Within DFT (r2SCAN), orthorhombic TlV2O5 (space group Pmmn) is found to have a maximum atomic magnetic moment μ_max of 0.37 Bohr magnetons, a μ_0M of 0.00 T and an energy change from FM to the most stable non-FM ordering of -6 meV per magnetic atom.
Within DFT (r2SCAN), tetragonal Mg4Ni3O8 (space group I4/mmm) is found to have a calculated minimum direct band gap of 1.10 eV.
CsCu2GaSe3 (space group Ama2) was studied in r2SCAN+rVV10, where its magnetization M equals 0.00 μ_B/atom.
L12 Zr3Al was studied in DFT (PBE), where its crystallographic density D_x equals 5.94 g/cc, its energy relative to competing phases equals -31 meV per atom, its cohesive energy per atom equals 5.81 eV atom⁻¹ and its total DOS at the Fermi energy equals 0.71 per eV per atom. As measured, Zr3Al (Pm-3m) has a density of 5.971 g/cm³ (X-ray density).
monoclinic KScBr4 (space group C2/c) was studied in DFT (r2SCAN), where its formation energy per atom equals -1.95 eV atom⁻¹.
SbAs (space group P213) was studied in r2SCAN+rVV10, where its magnetization M equals 0.00 μ_B/atom.
Within an optimally tuned hybrid (PBE-based, with a spin-orbit correction), monoclinic BaPbO2 (space group Cc) is found to have a calculated E_g^dir − E_g (optimally tuned hybrid) of 0.00 eV.
Within DFT (r2SCAN), orthorhombic Na2CoS2 (space group Ibam) is found to have a calculated minimum direct band gap of 1.53 eV.
Within hybrid DFT (HSE06), Cs2NiBr6 (space group Fm-3m) is found to have a calculated minimum direct band gap of 1.22 eV.
monoclinic Bi2FeSe4 (space group C2/m) was studied in DFT (r2SCAN), where its crystallographic density D_x equals 7.07 g/cc, its energy relative to competing phases equals 54 meV per atom and its cohesive energy per atom equals 3.13 eV atom⁻¹.
monoclinic ScNbO4 (scandium orthoniobate) (space group C2/m) was studied in DFT (r2SCAN), where its V/N equals 15.1 A^3/atom.
trigonal ZnSO4 (anhydrous zinc sulfate) (space group P3121) (ISPIN = 1) was studied in DFT (r2SCAN), where its V/N equals 13.1 A^3/atom. As measured, ZnSO4 (Pnma) has a volume of 11.55 Å³/atom (diffraction).
trigonal TlCu(SO4)2 (space group P-3) was studied in DFT (r2SCAN), where its formation energy per atom equals -1.22 eV atom⁻¹.
SrNbO2N (space group Ima2) (no spin) was studied in r2SCANh, where its calculated band gap E_g equals 2.62 eV. Experimentally, SrNbO2N (perovskite, I4/mcm) has a band gap of 1.8 eV (powder, UV-vis diffuse reflectance spectroscopy).
Within r2SCAN+D3, MgCd3Te4 (space group R3m) is found to have a formation energy per atom of -0.66 eV atom⁻¹.
Within DFT (PBE), fluorite-type manganese difluoride is found to have a V/N of 11.9 A^3/atom. When MnF2 (P42/mnm) is measured, the volume is 13.11 Å³/atom (diffraction).
tetragonal Ga4SiAs2S (space group I-42m) was studied in HSE06+D3, where its calculated minimum direct band gap equals 2.01 eV, its crystallographic density D_x equals 4.72 g/cc and its energy relative to competing phases equals 39 meV per atom.
orthorhombic Ba2CoFeO5 (space group Pma2) was studied in DFT (r2SCAN), where its magnetization M equals 0.00 μ_B/atom.
Within DFT (PBE), Ti3Cu (space group Pm-3m) is found to have a V/N of 15.7 A^3/atom. When Ti3Cu (P4/mmm) is measured, the volume is 15.53 Å³/atom (diffraction).
Within DFT (r2SCAN), CdInAlTe4 (space group I-4) is found to have a V/N of 34.5 A^3/atom.
NbSCl (space group R3m) (gap: HSE06, wavelength: 589, thickness: 500) was studied in an independent-particle absorption spectrum (r2SCAN, shifted to HSE06's gap), where its calculated blueshift of the optical absorption onset from the electronic band gap equals 0.02 eV, its 589 nm refractive index equals 1.87 and its birefringence value (Δn) at λ = 589 nm equals 0.907.
RbTmO2 (space group R-3m) was studied in DFT (r2SCAN), where its formation energy per atom equals -3.03 eV atom⁻¹.
monoclinic OsOF3 (space group Cc) was studied in a study of an altermagnet's splitting in HSE06 (with r2SCAN+rVV10's k-mesh correction), where its HSE06 mean altermagnetic band splitting equals 0.071 eV.
Within DFT (r2SCAN), hexagonal K4Na12Ba (space group P-6m2) is found to have a V/N of 48.9 A^3/atom.
monoclinic Na4Bi2HgO8 (space group P2) was studied in DFT (r2SCAN), where its V/N equals 14.2 A^3/atom.
triclinic Mn2CrBrCl5 (space group P1) was studied in r2SCAN+U+rVV10 (remark: the magnetic order is undecided), where its maximum atomic magnetic moment μ_max equals 4.46 Bohr magnetons, its μ_0M equals 0.00 T and its energy change from FM to the most stable non-FM ordering equals -4 meV per magnetic atom.
Within DFT (r2SCAN), cubic CrMnOsAl (space group F-43m) is found to have a compression modulus of 149 GPa.
KBaAs (space group P63/mmc) was studied in hybrid DFT (HSE06), where its calculated band gap E_g equals 0.76 eV.
Within DFT (PBE), orthorhombic SiH2 (space group Cmcm) is found to have a calculated band gap E_g of 3.21 eV.
Within DFT (r2SCAN), CsScMo2O8 (space group P-3m1) is found to have a crystallographic density D_x of 3.46 g/cc, an energy relative to competing phases of -35 meV per atom and a cohesive energy per atom of 5.82 eV atom⁻¹.
NaLaW2O8 (space group I-4) was studied in DFT (r2SCAN), where its crystallographic density D_x equals 6.57 g/cc, its energy relative to competing phases equals -33 meV per atom and its cohesive energy per atom equals 6.39 eV atom⁻¹.
Within DFT (r2SCAN), hexagonal Ca2Pd9B6 (space group P6/mmm) is found to have a crystallographic density D_x of 7.41 g/cc, a cohesive energy per atom of 4.88 eV atom⁻¹ and a total DOS at the Fermi energy of 0.24 per eV per atom.